- AuSb (Cmcm): r2SCAN meta-GGA density of states within about 0.2 eV of the Fermi energy 0.357 states/eV per atom, Fermi velocity averaged over the Fermi surface 8.601 10⁵ m/s, direction-averaged ω_p 5.918 eV, ρ × λ (directional average) 14.80 10⁻¹⁶ Ω m²
- Pb₃NbTi₂Mg₆ (C2/m): GGA-PBEsol lowest zone-centre optic mode frequency (negative when imaginary) 70.97 1/cm
- Nb₂MgB₆ (P6/mmm): PET-OMat-S (machine-learned potential) formation enthalpy -0.53 eV/atom
- Ta2W5 (R-3m): PET-MAD-S 1.6 (machine-learned potential) formation enthalpy -0.07 eV/atom
- PdAu3 (I4/mmm): LDA+SOC (remark: doubtful: it includes the strain energy of another functional's geometry) formation enthalpy -0.06 eV/atom; vs expt.: PdAu3 (alloy, Fm-3m): formation enthalpy = -32 kJ/mol (298 K, direct reaction calorimetry)
- RuCrTiTa (P4mm): BEEF-vdW calculated E_g 0.00 eV
- SnHg2TeSSe (P21): GGA-PBEsol (remark: doubtful) V/N 30.1 Å³/atom
- ScLuSe₂BrCl (Pmm2): r2SCAN meta-GGA (remark: doubtful: it includes the strain energy of another functional's geometry) formation enthalpy -2.15 eV/atom
- PtNiF₆ (R3̄): GGA-PBEsol (remark: without LO-TO splitting) highest Γ-point phonon frequency 556 1/cm
- Au₂PdTi (Pmmn): MACE-MPA-0 (machine-learned potential) K_0 163 GPa
- CuRh4Ti5 (P4/mmm): PET-OMat-S (machine-learned potential) formation enthalpy -0.60 eV/atom
- Ag₂RbCsS₂ (P4mm): PBEsol+D4 K_0 30 GPa
- NiB (Cmcm), -3% uniaxial strain along [010]: HISS V/N 7.6 Å³/atom; vs expt.: unstrained NiB (Cmcm): volume = 8.02 Å³/atom (diffraction)
- SnZnP₂ (P4̄m2), +1% biaxial strain in the (001) plane: vdW-DF3-opt1 V/N 22.6 Å³/atom
- K2NiF4-type ZrBa₂O₄, at 12 GPa: SOGGA calculated E_g 2.92 eV
- Al₅CuTa₂ (P4/mmm): GGA-PBEsol density of states within about 0.2 eV of the Fermi energy 0.523 states/eV per atom, G_Hill 85.26 GPa, Young's modulus (Voigt–Reuss–Hill average) 212.9 GPa, c11 210.9 GPa, c12 139.9 GPa, c13 78.33 GPa
- Ca₂SeF₂ (I4/mmm): GGA-PBEsol calculated E_g 2.68 eV
- In₂AlMg (I4̄m2), +3% biaxial strain in the (001) plane, other dimensions held: r2SCAN meta-GGA density of states within about 0.2 eV of the Fermi energy 0.387 states/eV per atom, Fermi velocity averaged over the Fermi surface 12.63 10⁵ m/s, average of the two in-plane principal stresses (tension taken as positive) 2.860 GPa
- Mn₃Mg₂O₈ (P6₃mc): HSE06 hybrid DFT (remark: doubtful: the cells may differ in a second way, such as a distortion that only some of them made, so their differences needn't come from the stated change) calculated E_g 3.25 eV
- AuZr₂As₄ (P4̄m2): GGA-PBEsol V/N 19.0 Å³/atom
- ScAsTe (P4/nmm): MACE-MPA-0 (machine-learned potential) V/N 22.0 Å³/atom
- TaC (P-62m): GGA-PBEsol density of states within about 0.4 eV of the Fermi energy 0.548 states/eV per atom
- LiIr₂Zr (P4/mmm): LAK formation enthalpy -0.64 eV/atom
- ThCdF₆ (Fm3̄m): r²SCAN+D3(BJ) total (electronic + ionic) dielectric constant 5.6